Computed values

Q: What does r2SCAN give for Ca2MgAu4Al3 in P-4m2?
A: The cell volume per atom is 20.7 Å^3/atom.

Task: estimate the r2SCAN result for K2OsF6 in P-3m1.
Answer: cell volume per atom 14.7 Å^3/atom

Task: estimate the r2SCAN result for ZrMoSi in I4/mmm.
Answer: cell volume per atom 17.2 Å^3/atom

Task: estimate the r2SCAN+rVV10 result for ThIBr in P3m1.
Answer: cell volume per atom 32.6 Å^3/atom

Task: estimate the r2SCAN result for CaRh2GaGe in I4mm.
Answer: cell volume per atom 18.0 Å^3/atom

Task: estimate the r2SCAN result for Li2CoAgH6 in P-3m1.
Answer: cell volume per atom 9.3 Å^3/atom

Q: What does r2SCAN give for Ti2NiPtGe2 in Pm?
A: The cell volume per atom is 16.2 Å^3/atom.

Task: estimate the r2SCAN result for MgAu4Al3 in I4/mmm.
Answer: cell volume per atom 16.4 Å^3/atom

Q: What does r2SCAN+rVV10 give for Y6RuTe5 in C2/m?
A: The cell volume per atom is 29.1 Å^3/atom.

Task: estimate the r2SCAN+rVV10 result for Cs2K3NaBr6 in C2/m.
Answer: cell volume per atom 37.6 Å^3/atom

Task: estimate the r2SCAN+rVV10 result for Cs2CuCdBr6 in I4/mmm.
Answer: cell volume per atom 31.4 Å^3/atom

Task: estimate the r2SCAN result for Fe2Rh3 in I4/mmm.
Answer: cell volume per atom 13.7 Å^3/atom

Task: estimate the r2SCAN result for PbHf3O8 in P2.
Answer: cell volume per atom 12.6 Å^3/atom

Task: estimate the r2SCAN result for Ca2Ir4GaP3 in P-4m2.
Answer: cell volume per atom 16.4 Å^3/atom

Q: What does r2SCAN give for Ru2PdGa3 in Cmmm?
A: The cell volume per atom is 13.7 Å^3/atom.

Task: estimate the r2SCAN+rVV10 result for K2SeI2Br4 in I4/m.
Answer: cell volume per atom 33.4 Å^3/atom

Q: What does r2SCAN give for Sr2RhAg in Amm2?
A: The cell volume per atom is 28.1 Å^3/atom.

Q: What does r2SCAN give for Sc6SiP2Te3 in C2/m?
A: The cell volume per atom is 22.3 Å^3/atom.

Task: estimate the r2SCAN+rVV10 result for C2H8Co3O10S2 in P21/c.
Answer: cell volume per atom 9.2 Å^3/atom
As measured, it has a volume of 9.55 Å³/atom (298 K, diffraction).

Task: estimate the r2SCAN result for CaCu2Al3 in Cmcm.
Answer: cell volume per atom 17.5 Å^3/atom

Q: What does r2SCAN give for Ca2Rh3Si in R-3m?
A: The cell volume per atom is 17.1 Å^3/atom.

Task: estimate the r2SCAN result for VRh4Ge2 in R-3m.
Answer: cell volume per atom 14.6 Å^3/atom

Q: What does r2SCAN give for Co2Ni8Zn in C2/m?
A: The cell volume per atom is 10.7 Å^3/atom.

Q: What does r2SCAN give for LaY2Pd in P4/mmm?
A: The cell volume per atom is 28.1 Å^3/atom.